First-principles data

titanium disulfide (P-3m1), freestanding sheet, thickness 1 layer
functional: LDA
formation energy per atom: -1.5 eV atom⁻¹

Na5LiC6 (Imm2)
functional: PBEsol
formation energy per atom: 0.3 eV atom⁻¹

Al4P2AsSb (Pm)
functional: revTPSS
formation energy per atom: -0.4 eV atom⁻¹

Ni5Pd3Si2Ge6 (Pm)
functional: PBEsol
formation energy per atom: -0.4 eV atom⁻¹

CsRbCd8As6 (P2/m)
functional: PBEsol
formation energy per atom: -0.2 eV atom⁻¹

Hf2ZrWO8 (P-4m2)
functional: PBEsol
formation energy per atom: -3.0 eV atom⁻¹

In8Te4SeS3, freestanding sheet
functional: PBEsol
formation energy per atom: -0.4 eV atom⁻¹

NiCu5 (C2/m)
functional: PBEsol
formation energy per atom: 0.0 eV atom⁻¹

Al3In2GaN6 (P1)
functional: r²SCAN
remark: doubtful: it includes the strain energy of another functional's geometry
formation energy per atom: -0.9 eV atom⁻¹

Ti6MoWC2N2 (C2)
functional: r²SCAN
formation energy per atom: -0.9 eV atom⁻¹

Au4Al5Ga3 (P-43m)
functional: MACE-MPA-0 (machine-learned potential)
formation energy per atom: -0.4 eV atom⁻¹

BiSbSTe2 (C2/m), freestanding sheet, thickness 1 layer
functional: LDA
remark: doubtful: it includes the strain energy of another functional's geometry
formation energy per atom: -0.2 eV atom⁻¹

Ru2TaNbO8 (Immm)
functional: PBE
formation energy per atom: -1.9 eV atom⁻¹

Ti2TaNi3Ge3 (Amm2)
functional: PET-OMat-S (machine-learned potential)
formation energy per atom: -0.5 eV atom⁻¹

platinum dibismuthide (I4/mmm)
functional: MACE-MPA-0 (machine-learned potential)
formation energy per atom: -0.1 eV atom⁻¹

B19 TiPt
functional: PBE
remark: doubtful: it includes the strain energy of another functional's geometry
formation energy per atom: -0.9 eV atom⁻¹

Ga7P4Sb3 (R3)
functional: PBE
formation energy per atom: -0.3 eV atom⁻¹

K2NiF4-type barium orthoplumbate
functional: SevenNet-l3i5+D3(BJ) (machine-learned potential)
formation energy per atom: -2.1 eV atom⁻¹

Zr2HfTiGe4Si4 (C2)
functional: PBEsol
formation energy per atom: -0.6 eV atom⁻¹

MoSTe (R3m)
functional: LDA
remark: doubtful: it includes the strain energy of another functional's geometry
formation energy per atom: -0.6 eV atom⁻¹

Ga3PAs2 (Imm2)
functional: PBEsol
formation energy per atom: -0.3 eV atom⁻¹

3R-Nb2CS2
functional: PET-OMat-S (machine-learned potential)
remark: doubtful: it includes the strain energy of another functional's geometry
formation energy per atom: -0.9 eV atom⁻¹

ScGaN2 (C2/m)
functional: r²SCAN
remark: doubtful: it includes the strain energy of another functional's geometry
formation energy per atom: -1.1 eV atom⁻¹

scheelite-type lead tungstate (I41/a)
functional: PBE
formation energy per atom: -2.0 eV atom⁻¹
experiment: formation enthalpy -1121 kJ/mol, or -1.937 eV/atom (298 K, Kubaschewski's thermochemical tables)